DFT results

Mg4SeTe3 [Cmmm] / DFT-r2SCAN / heat of formation -1.07 eV per atom
NiCu [Pmmn] / DFT-PBEsol / V/N 10.8 Å3/atom
AgGa₃ [P4/mmm] / DFT-PBEsol / mean density of states in a window of roughly ±0.2 eV centred on EF 0.334 states/eV per atom / VRH shear modulus G 11.38 GPa / Young's modulus (Voigt–Reuss–Hill average) 32.42 GPa / stiffness matrix element C11 92.97 GPa / stiffness matrix element C12 61.44 GPa / stiffness matrix element C13 57.59 GPa
AlAs (aluminium arsenide) [P4₂/mnm], -2.4% [110] uniaxial strain / optPBE-vdW / V/N 24.6 Å3/atom; vs expt.: unstrained AlAs (F-43m): volume 22.67 Å³/atom (diffraction)
CoTe (cobalt monotelluride) [P6₃/mmc] / DFT-PBEsol / lowest optical phonon frequency at Γ (imaginary shown as negative) 104.4 1/cm
rock-salt CaO [Fm-3m] / AFQMC / V/N 13.9 Å3/atom; vs expt.: volume 13.94 Å³/atom (298 K, diffraction)
zircon-type yttrium vanadate / DFT-HSE06 / calculated energy band gap 4.45 eV; vs expt.: band gap 3.8 eV (zircon, single crystal, optical absorption and reflectance)
Pt₃SeS₃Te₂ [P3m1], (0001)-plane biaxial strain: -1.2% / r²SCAN+D3(BJ) / unit-cell edge length a 3.713 Å / unit-cell parameter c 15.51 Å / density ρ 9.108 g/cc / average distance from each atom to its closest neighbor 2.500 Å / shortest center-to-vertex distance in the Te coordination polyhedron 2.607 Å / distance from Te to its farthest first-shell neighbor 2.612 Å
BN (boron nitride) [Fmm2], shear strain of +6.75% between the [001] and [100] directions / B3LYP / calculated direct gap Eg,dir 6.293 eV; vs expt.: BN (hexagonal (layered), P63/mmc): smallest direct gap 6.42 eV (film, 300 K, photocurrent excitation spectroscopy)
VPd2 [Cmcm] / BLYP / mean density of states in a window of roughly ±0.2 eV centred on EF 0.743 states/eV per atom / spin polarization near EF -2.97 % / maximum local spin moment 0.640 μB
ordered Hf₁.₂₅Zr₀.₇₅S [Cm] / HSE12s / calculated energy band gap 0.00 eV
GaAl₂AsSb₂ [P3m1] / DFT-HSE06 / calculated direct gap Eg,dir 0.435 eV